Simulation summary

Co6MgGe3Si3 [P-6m2, No. 187], under biaxial strain of -1.2% in the (0001) plane | PET-OMat-S (machine-learned potential) | V/N: 12.3 Å³ per atom
tetragonal rutile tin dioxide | PET-OMat-S (machine-learned potential) | V/N: 12.6 Å³ per atom; vs measured: volume = 11.92 Å³/atom (diffraction)
Fe2CoPt5Ni2 [P4mm], +1% biaxial strain in the (100) plane | PET-OMat-S (machine-learned potential) | V/N: 13.8 Å³ per atom
SnSi9 [I-4m2, No. 119], uniaxial [001] strain of +0.5% | PET-MAD-S 1.6 (machine-learned potential) | V/N: 21.5 Å³ per atom
GaBPAs [P3m1], -2.4% biaxial strain in the (0001) plane | PET-MAD-S 1.6 (machine-learned potential) | V/N: 16.2 Å³ per atom
ZrTi3O8 [C222], +0.5% uniaxial strain along [010] | GFN1-xTB (tight binding) | V/N: 10.9 Å³ per atom
cubic Mn3Ga [Fm-3m], -1% biaxial strain in the (001) plane | SevenNet-l3i5 (machine-learned potential) (remark: not the ground state) | V/N: 11.9 Å³ per atom
Sr2ZrTiO6 [Pmm2] | PBE | V/N: 13.7 Å³ per atom
ReMoNb2S8 [Pmm2, No. 25], uniaxial [100] strain of +1.6% | GFN1-xTB (tight binding) | V/N: 16.3 Å³ per atom
YFe2NiGa6 [Pmmn] | PBE | V/N: 16.0 Å³ per atom
Ge2SbS2I3 [Cmcm], at 0.5 GPa | rev-vdW-DF2 | V/N: 27.5 Å³ per atom
AlGa2ScO6 [R3, No. 146], uniaxial [0001] strain of -1.2% | PET-OMAD-S (machine-learned potential) | V/N: 9.8 Å³ per atom
TiCsBr3 [P63/mmc, No. 194], uniaxial [1-100] strain of +2% | PBE | V/N: 33.6 Å³ per atom; vs measured: unstrained TiCsBr3 (P63/mmc): volume = 32.27 Å³/atom (diffraction)
Si6GeSn5 [P3m1, No. 156], under biaxial strain of -1% in the (0001) plane | PBEsol | V/N: 26.4 Å³ per atom
Hf2Zr3N5 [C2/m], +1.2% biaxial strain in the (010) plane | PET-OMat-S (machine-learned potential) | V/N: 12.1 Å³ per atom
SnGeSSe3 [P3m1, No. 156], uniaxial [1-100] strain of +1% | revPBE+D3(BJ) (remark: doubtful: it relaxed to a cell whose proportions differ from the given one's by over 8%) | V/N: 22.6 Å³ per atom